Calculated properties

crystal  space group  case  method  mean atomic volume [A^3/atom]  measured
InAlO$_{3}$  Cm, #8  -  DFT-PBEsol  11  -
Ru$_{2}$RhNiAl$_{4}$  R$\bar{3}$m, #166  -  PW91  13  -
ScAlN2  P4/mmm  -2% biaxial strain in the (110) plane  PET-OMat-S (machine-learned potential)  10  -
rhombohedral bismuth telluride  -  -  rev-vdW-DF2  35  volume 33.95 Å³/atom (diffraction)